DFT (PBEsol) predicts that cadmoselite (CdSe) has a calculated minimum direct energy gap of 0.539 eV. As measured, it has a band gap of 1.74 eV (hexagonal).

DFT (PBEsol) predicts that a 2D form of ordered Mo$_{0.5}$W$_{0.5}$S$_{2}$ (isotropic in-plane strain of +1.5%) has a calculated minimum direct energy gap of 1.656 eV.

HSE06@PBE predicts that ordered In$_{0.4}$Ga$_{0.6}$N (C2) has a calculated minimum direct energy gap of 1.735 eV. In the lab, In0.4Ga0.6N (alloy, P63mc) shows a band gap of 2.05 eV (film, optical transmission).

DFT (PBE) predicts that Pb2SnTiO6 (P4/mmm) has a calculated minimum direct energy gap of 1.829 eV.

PBEsol+D3(BJ) predicts that InGaAlN$_{3}$ (Imm2) (ε$_{biax}$ = +1.2% in the (001) plane) has a calculated minimum direct energy gap of 1.178 eV.

AM05 gives BaTiO$_{2}$S (P4/mmm) a calculated minimum direct energy gap of 0.832 eV.

LAK gives BiSb$_{3}$Se$_{3}$Te$_{3}$ (R3m) a calculated minimum direct energy gap of 0.214 eV.

DFT (PBEsol) gives zinc blende BP (F-43m) (ε$_{biax}$ = -1.5% in the (001) plane) a calculated minimum direct energy gap of 3.298 eV. Measurements on BP (F-43m) find a smallest direct gap of 4.25 eV (film, photo- and electroreflectance).